Relaxed structures from a DFT study of Pb on Ga's site in GaN (P63mc)

They can include metastable forms, forms that only their symmetry keeps from distorting, and reference structures, such as a clean host or a free molecule. Many lattices were held, and may come from another functional.

A supercell with the defect (35 Ga, 36 N and 1 Pb atoms, charge -1), relaxed in r2SCAN:
72
Lattice="9.567 0 0 4.7835 8.2853 0 0 0 10.3854" pbc="T T T"
Ga 4.786 4.606 0.002
Pb 9.569 1.844 0.171
N 3.177 1.832 1.947
N 6.385 1.832 1.948
N 7.981 4.595 1.948
N 11.148 4.595 1.948
N 6.377 7.373 1.948
N 12.752 7.374 1.948
N 4.781 4.6 1.954
N 9.564 7.362 1.95
Ga 4.781 0.92 2.585
Ga 3.179 3.676 2.585
Ga 6.383 3.676 2.585
Ga 7.969 6.44 2.585
Ga 11.16 6.441 2.585
Ga 4.781 6.45 2.585
Ga 1.638 0.891 2.709
Ga 7.924 0.892 2.709
Ga 9.565 3.731 2.709
N 9.564 1.837 2.758
N 4.786 0.921 4.535
N 3.194 3.686 4.539
N 6.379 3.685 4.538
N 4.787 6.444 4.539
N 7.978 6.447 4.535
N 11.163 6.447 4.535
N 1.691 0.868 4.656
N 7.882 0.869 4.656
N 9.57 3.791 4.655
Ga 9.57 1.843 4.997
Ga 3.225 1.851 5.212
Ga 6.347 1.851 5.212
Ga 4.786 4.605 5.186
Ga 7.952 4.63 5.212
Ga 11.188 4.631 5.212
Ga 6.391 7.333 5.212
Ga 12.749 7.334 5.212
Ga 9.57 7.367 5.184
N 9.564 1.839 7.073
N 3.216 1.861 7.143
N 6.345 1.86 7.143
N 4.781 4.601 7.146
N 7.937 4.616 7.142
N 11.192 4.617 7.142
N 6.373 7.326 7.143
N 12.757 7.326 7.143
N 9.565 7.363 7.146
Ga 1.599 0.915 7.692
Ga 7.962 0.914 7.692
Ga 9.564 3.69 7.692
Ga 4.781 0.919 7.805
Ga 3.191 3.684 7.796
Ga 6.371 3.683 7.796
Ga 4.781 6.437 7.796
Ga 7.97 6.442 7.805
Ga 11.159 6.442 7.805
N 1.787 0.813 9.588
N 7.785 0.813 9.588
N 9.57 3.905 9.588
N 4.786 0.921 9.752
N 3.192 3.685 9.753
N 6.38 3.685 9.753
N 4.786 6.446 9.754
N 7.978 6.448 9.752
N 11.162 6.448 9.752
Ga 3.204 1.828 10.364
Ga 6.368 1.828 10.364
Ga 7.983 4.625 10.364
Ga 11.156 4.625 10.364
Ga 6.401 7.365 10.364
Ga 9.57 7.368 10.377
Ga 12.738 7.365 10.364

A supercell with the defect (95 Ga, 96 N and 1 Pb atoms, charge -1), relaxed in r2SCAN:
192
Lattice="12.756 0 0 6.378 11.047 0 0 0 15.5782" pbc="T T T"
Ga 6.379 1.845 0.003
Ga 9.564 7.363 0.003
Ga 15.949 7.363 0.003
Pb 12.756 1.841 0.157
N 3.185 1.835 1.955
N 6.377 1.844 1.96
N 9.57 1.835 1.954
N 4.779 4.6 1.958
N 7.976 4.6 1.958
N 11.168 4.603 1.956
N 14.344 4.603 1.955
N 6.377 7.369 1.958
N 9.564 7.363 1.96
N 12.755 7.363 1.955
N 15.947 7.363 1.96
N 7.976 10.132 1.956
N 11.16 10.127 1.955
N 14.351 10.127 1.955
N 17.536 10.132 1.955
Ga 4.785 0.922 2.598
Ga 7.97 0.922 2.598
Ga 3.179 3.676 2.599
Ga 6.378 3.683 2.595
Ga 9.577 3.676 2.599
Ga 4.784 6.443 2.595
Ga 7.971 6.443 2.595
Ga 11.159 6.445 2.598
Ga 14.352 6.445 2.598
Ga 6.377 9.217 2.599
Ga 9.566 9.203 2.598
Ga 12.755 9.206 2.591
Ga 15.945 9.203 2.598
Ga 1.641 0.893 2.707
Ga 11.115 0.894 2.706
N 12.756 1.841 2.701
Ga 12.756 3.736 2.707
N 12.756 9.207 4.549
N 4.797 0.921 4.554
N 7.96 0.921 4.554
N 3.189 3.682 4.561
N 6.379 3.685 4.552
N 9.569 3.682 4.561
N 4.786 6.444 4.552
N 7.972 6.444 4.552
N 11.156 6.456 4.555
N 14.358 6.456 4.554
N 6.379 9.209 4.561
N 9.574 9.195 4.554
N 15.939 9.195 4.554
N 1.683 0.871 4.655
N 11.075 0.871 4.654
N 12.757 3.785 4.656
Ga 12.757 1.842 5.018
Ga 3.22 1.844 5.231
Ga 6.379 1.843 5.192
Ga 9.538 1.844 5.231
Ga 4.786 4.604 5.19
Ga 7.972 4.604 5.19
Ga 11.146 4.628 5.231
Ga 14.368 4.629 5.231
Ga 6.379 7.364 5.19
Ga 9.567 7.365 5.193
Ga 12.757 7.366 5.189
Ga 15.946 7.365 5.192
Ga 7.986 10.101 5.231
Ga 11.163 10.127 5.189
Ga 14.35 10.127 5.189
Ga 17.527 10.101 5.231
N 6.377 1.843 7.149
N 12.755 1.84 7.087
N 4.789 4.606 7.145
N 7.966 4.606 7.145
N 6.378 7.357 7.145
N 9.565 7.363 7.149
N 12.755 7.366 7.146
N 15.946 7.363 7.149
N 11.163 10.125 7.146
N 14.348 10.125 7.146
N 3.204 1.848 7.177
N 9.551 1.848 7.176
N 11.147 4.612 7.176
N 14.364 4.612 7.177
N 7.973 10.109 7.176
N 17.538 10.109 7.176
Ga 1.578 0.93 7.756
Ga 4.789 0.917 7.795
Ga 7.966 0.917 7.794
Ga 11.177 0.929 7.756
Ga 3.199 3.688 7.796
Ga 6.378 3.683 7.789
Ga 9.556 3.688 7.795
Ga 12.756 3.663 7.756
Ga 4.784 6.443 7.789
Ga 7.971 6.443 7.789
Ga 11.161 6.451 7.795
Ga 14.35 6.451 7.795
Ga 6.378 9.193 7.795
Ga 9.573 9.202 7.795
Ga 12.755 9.205 7.789
Ga 15.938 9.201 7.794
N 1.595 0.921 9.726
N 4.793 0.915 9.743
N 7.965 0.915 9.743
N 11.162 0.921 9.726
N 3.201 3.689 9.739
N 6.379 3.683 9.745
N 9.557 3.689 9.739
N 12.757 3.682 9.726
N 4.785 6.444 9.745
N 7.973 6.444 9.745
N 11.163 6.454 9.743
N 14.35 6.454 9.743
N 6.379 9.194 9.739
N 9.577 9.202 9.743
N 12.757 9.206 9.745
N 15.936 9.202 9.743
Ga 3.195 1.844 10.358
Ga 6.379 1.842 10.389
Ga 9.563 1.844 10.358
Ga 12.757 1.842 10.372
Ga 4.787 4.605 10.391
Ga 7.971 4.605 10.391
Ga 11.158 4.606 10.358
Ga 14.356 4.606 10.358
Ga 6.379 7.363 10.391
Ga 9.567 7.365 10.389
Ga 12.757 7.367 10.39
Ga 15.946 7.365 10.389
Ga 7.974 10.121 10.358
Ga 11.164 10.126 10.39
Ga 14.35 10.126 10.39
Ga 17.54 10.121 10.357
N 6.377 1.843 12.339
N 12.755 1.84 12.336
N 3.208 1.853 12.301
N 9.546 1.853 12.3
N 4.787 4.605 12.344
N 7.968 4.605 12.344
N 11.14 4.614 12.301
N 14.37 4.614 12.301
N 6.377 7.359 12.344
N 9.564 7.363 12.339
N 12.755 7.364 12.344
N 15.946 7.363 12.339
N 7.971 10.102 12.301
N 11.161 10.126 12.344
N 14.35 10.126 12.343
N 17.539 10.101 12.3
Ga 1.625 0.901 12.919
Ga 11.129 0.901 12.918
Ga 12.755 3.718 12.919
Ga 4.781 0.923 12.981
Ga 7.973 0.923 12.981
Ga 3.185 3.68 12.969
Ga 6.377 3.681 12.985
Ga 9.569 3.68 12.969
Ga 4.782 6.444 12.984
Ga 7.972 6.444 12.985
Ga 11.158 6.441 12.981
Ga 14.352 6.44 12.981
Ga 6.377 9.209 12.969
Ga 9.563 9.204 12.981
Ga 12.755 9.205 12.986
Ga 15.948 9.205 12.981
N 1.824 0.789 14.8
N 10.933 0.789 14.799
N 12.757 3.946 14.801
N 4.82 0.92 14.934
N 7.936 0.919 14.934
N 3.188 3.682 14.933
N 6.379 3.687 14.941
N 9.57 3.681 14.933
N 4.787 6.443 14.941
N 7.97 6.443 14.941
N 11.145 6.477 14.935
N 14.368 6.477 14.935
N 6.378 9.209 14.933
N 9.587 9.175 14.935
N 12.756 9.206 14.94
N 15.926 9.175 14.935
Ga 3.227 1.827 15.564
Ga 9.53 1.826 15.564
Ga 4.782 4.602 15.577
Ga 7.976 4.602 15.577
Ga 11.157 4.642 15.565
Ga 14.357 4.643 15.565
Ga 6.379 7.369 15.577
Ga 12.756 7.366 15.571
Ga 8.004 10.103 15.565
Ga 11.162 10.127 15.571
Ga 14.35 10.127 15.571
Ga 17.508 10.103 15.564

A supercell with the defect (35 Ga, 36 N and 1 Pb atoms, charge -1), relaxed in HSE06 with r2SCAN's correction to the forces for the k-mesh:
72
Lattice="9.5511 0 0 4.7755 8.2715 0 0 0 10.3603" pbc="T T T"
Ga 4.778 4.598 0.001
Pb 9.553 1.841 0.165
N 3.171 1.829 1.944
N 6.375 1.829 1.944
N 7.968 4.587 1.944
N 11.13 4.587 1.944
N 9.548 7.35 1.946
N 6.366 7.362 1.944
N 12.731 7.362 1.944
N 4.773 4.593 1.95
Ga 4.773 0.918 2.578
Ga 3.174 3.67 2.577
Ga 6.373 3.67 2.577
Ga 4.773 6.44 2.577
Ga 7.956 6.43 2.578
Ga 11.142 6.43 2.578
Ga 1.632 0.892 2.702
Ga 7.914 0.892 2.702
Ga 9.549 3.723 2.702
N 9.548 1.835 2.76
N 4.778 0.92 4.525
N 3.189 3.68 4.528
N 6.368 3.68 4.528
N 4.779 6.433 4.529
N 7.964 6.436 4.525
N 11.144 6.437 4.525
N 1.689 0.867 4.646
N 7.868 0.867 4.646
N 9.554 3.786 4.646
Ga 9.554 1.84 4.982
Ga 3.219 1.848 5.198
Ga 6.336 1.848 5.198
Ga 4.778 4.598 5.172
Ga 7.939 4.622 5.198
Ga 11.168 4.623 5.198
Ga 6.38 7.322 5.198
Ga 12.727 7.322 5.198
Ga 9.554 7.355 5.17
N 9.549 1.836 7.06
N 3.211 1.857 7.126
N 6.335 1.856 7.125
N 4.773 4.593 7.129
N 7.923 4.608 7.125
N 11.174 4.609 7.125
N 6.362 7.314 7.126
N 12.736 7.314 7.126
N 9.549 7.35 7.13
Ga 1.597 0.913 7.673
Ga 7.949 0.913 7.673
Ga 9.549 3.684 7.672
Ga 4.773 0.918 7.784
Ga 3.186 3.677 7.775
Ga 6.36 3.677 7.775
Ga 4.774 6.426 7.775
Ga 7.957 6.431 7.784
Ga 11.141 6.432 7.784
N 1.777 0.816 9.568
N 7.778 0.816 9.567
N 9.554 3.89 9.567
N 4.778 0.919 9.729
N 3.187 3.679 9.73
N 6.37 3.679 9.73
N 4.779 6.435 9.73
N 7.964 6.437 9.729
N 11.144 6.437 9.729
Ga 3.198 1.824 10.338
Ga 6.358 1.824 10.338
Ga 7.97 4.616 10.338
Ga 11.137 4.616 10.338
Ga 6.39 7.353 10.338
Ga 12.717 7.353 10.338
Ga 9.554 7.355 10.351

A supercell with the defect (35 Ga, 36 N and 1 Pb atoms, charge -1), relaxed in PBEsol with r2SCAN's correction to the forces for the k-mesh:
72
Lattice="9.5416 0 0 4.7708 8.2633 0 0 0 10.3637" pbc="T T T"
Ga 4.774 4.593 0.003
Pb 9.545 1.839 0.173
N 3.169 1.827 1.943
N 6.367 1.828 1.943
N 7.959 4.583 1.943
N 11.12 4.584 1.943
N 9.539 7.342 1.946
N 6.359 7.353 1.944
N 12.718 7.353 1.943
N 4.768 4.588 1.95
Ga 4.768 0.917 2.58
Ga 3.171 3.666 2.58
Ga 6.365 3.666 2.58
Ga 4.768 6.432 2.58
Ga 7.947 6.424 2.58
Ga 11.13 6.424 2.58
Ga 1.633 0.889 2.698
Ga 7.902 0.889 2.698
N 9.539 1.833 2.736
Ga 9.539 3.723 2.698
N 4.773 0.918 4.525
N 3.186 3.677 4.529
N 6.362 3.676 4.529
N 4.774 6.427 4.529
N 7.957 6.43 4.525
N 11.133 6.431 4.525
N 1.684 0.869 4.642
N 7.864 0.869 4.642
N 9.545 3.779 4.642
Ga 9.545 1.839 4.995
Ga 3.217 1.847 5.201
Ga 6.33 1.847 5.201
Ga 4.774 4.593 5.176
Ga 7.931 4.618 5.2
Ga 11.158 4.619 5.2
Ga 6.374 7.315 5.201
Ga 9.544 7.348 5.175
Ga 12.715 7.315 5.201
N 9.539 1.834 7.058
N 3.207 1.855 7.127
N 6.329 1.854 7.127
N 4.768 4.588 7.131
N 7.915 4.602 7.127
N 11.162 4.604 7.127
N 6.355 7.306 7.127
N 9.539 7.342 7.132
N 12.723 7.307 7.127
Ga 1.595 0.911 7.678
Ga 7.941 0.911 7.678
Ga 9.539 3.679 7.678
Ga 4.768 0.916 7.79
Ga 3.182 3.674 7.781
Ga 6.353 3.673 7.78
Ga 4.768 6.419 7.781
Ga 7.949 6.424 7.79
Ga 11.13 6.425 7.79
N 1.785 0.81 9.569
N 7.765 0.811 9.57
N 9.545 3.896 9.569
N 4.774 0.919 9.732
N 3.185 3.676 9.733
N 6.363 3.676 9.733
N 4.774 6.429 9.733
N 7.956 6.431 9.733
N 11.133 6.431 9.733
Ga 3.196 1.824 10.344
Ga 6.352 1.824 10.344
Ga 7.961 4.611 10.345
Ga 11.128 4.612 10.345
Ga 6.382 7.345 10.345
Ga 12.706 7.345 10.345
Ga 9.544 7.348 10.355
